DFT results

Calculations on HT-LiCoO2 (r2SCAN+U relaxed structure) with mBJ yield a computed E_g (direct) of 4.06 eV.
Calculations on 2H-AlN (geometry: r2SCAN) with r2SCANh yield a computed E_g (direct) of 5.62 eV. In experiments on it, the band gap is 6.3 eV (2H wurtzite, direct).
With HSE06, we obtain for fluorite CdF2 a computed E_g (direct) of 5.75 eV. Measurements on it find a smallest direct gap of 8.7 eV.
With rev-vdW-DF2, we obtain for Cs2CuCl4 [Pnma] a computed E_g (direct) of 0.31 eV.
With G0W0@r2SCAN, plus r2SCAN's shift by spin-orbit coupling, we obtain for TlInP2Se6 [P-1] (on the r2SCAN+rVV10 structure) a computed E_g (direct) of 2.55 eV.
With DD-RSH-CAM, we obtain for SmBiW2O9 [Pnma] (on the r2SCAN structure) (remark: 4f levels left out) a computed E_g (direct) of 5.54 eV.
Calculations on CaAlSiN3 [Cc, #9] with B3LYP yield a computed E_g (direct) of 5.17 eV. Experiment gives CaAlSiN3 (alloy, Cmc21) a band gap of 5.0 eV.
With r2SCAN0, we obtain for NaSb [P2_1/c, #14] a computed E_g (direct) of 1.89 eV. In experiments on it, the band gap is 0.8 eV (monoclinic, approximate).
With r2SCANh, we obtain for ZrGeTe4 [Cmc21] (on the r2SCAN+rVV10 structure) a computed E_g (direct) of 0.97 eV.
Calculations on 1T-ZrS2 [P-3m1, #164] (using the r2SCAN-rVV10 relaxed structure) with G0W0@HSE06 yield a computed E_g (direct) of 2.80 eV.
Calculations on EuGa2Se4 [Fddd, #70] with HSE06+D3 yield a computed E_g (direct) of 2.05 eV.
With r2SCANh, we obtain for Na2ZnGe2Se6 [I4/mcm, #140] a computed E_g (direct) of 2.51 eV.
With HSE06+D3, we obtain for ErCl3 [C2/m, #12] (remark: 4f levels left out) a computed E_g (direct) of 6.11 eV.
Calculations on MgFe2O4 [Imma, #74] with HSEsol yield a computed E_g (direct) of 3.03 eV.
Calculations on AgTaO3 [R3c] (on the r2SCAN structure) with G0W0@HSE06 yield a computed E_g (direct) of 4.08 eV.
Calculations on M'-YTaO4 (geometry: r2SCAN) with PBE0 yield a computed E_g (direct) of 6.89 eV. Measurements on YTaO4 (C2/c) find a band gap of 5.0 eV (transmittance).
Calculations on post-perovskite CaIrO3 with r2SCAN0 yield a computed E_g (direct) of 2.64 eV.
Calculations on K2Au2SnS4 [P-1] with r2SCAN+rVV10, corrected for spin-orbit coupling yield a computed E_g (direct) of 2.15 eV.
Calculations on YNiSb [F-43m, #216] with HSE06+D3 yield a computed E_g (direct) of 1.61 eV.
Calculations on rhombohedral Sb2Te3 [R-3m, #166] with HSE06 yield a computed E_g (direct) of 0.76 eV.
With PBE0, we obtain for NaH3Se2O6 [P2_1/c, #14] (geometry: r2SCAN) a computed E_g (direct) of 6.73 eV. When NaH3Se2O6 (P21/c) is measured, the optical gap is 4.95 eV (α, single crystal, 293 K, optical absorption edge).
Calculations on CsSnI3 [Pnma] with HSE06+D3 (remark: it relaxed far from the starting structure) yield a computed E_g (direct) of 1.02 eV.
Calculations on Ca2Fe2O5 [Pnma] with r2SCAN0 yield a computed E_g (direct) of 4.82 eV.
Calculations on spinel CdCr2S4 [Fd-3m, #227] with SCAN yield a computed E_g (direct) of 1.35 eV.
Calculations on CsGdZnTe3 [Cmcm, #63] (using the r2SCAN-rVV10 relaxed structure) with LAK yield a computed E_g (direct) of 1.90 eV. Measurements on it find a band gap of 2.12 eV (orthorhombic, approximate).
With HSE06, we obtain for AgNbO3 [Pbcm] a computed E_g (direct) of 3.38 eV. As measured, it has a band gap of 2.8 eV (polycrystal, UV-vis absorption).
With an optimally tuned hybrid with spin-orbit coupling, we obtain for tetragonal LaOCl (geometry: r2SCAN) a computed E_g (direct) of 6.27 eV.
With rVV10, we obtain for wurtzite-stannite Li2CdGeS4 a computed E_g (direct) of 2.03 eV. In the lab, it shows a band gap of 3.15 eV.
Calculations on GaBr3 [P21/c] with r2SCANh yield a computed E_g (direct) of 4.62 eV.
With PBE0, we obtain for russellite Bi2WO6 (geometry: r2SCAN) a computed E_g (direct) of 4.11 eV.
With HSE06, we obtain for chalcopyrite ZnGeP2 [I-42d, #122] a computed E_g (direct) of 2.06 eV. When ZnGeP2 (I-42d) is measured, the smallest direct gap is 2.34 eV (chalcopyrite, 298 K, at Gamma).
With r2SCAN0, we obtain for PbFe12O19 [P63/mmc] a computed E_g (direct) of 4.52 eV.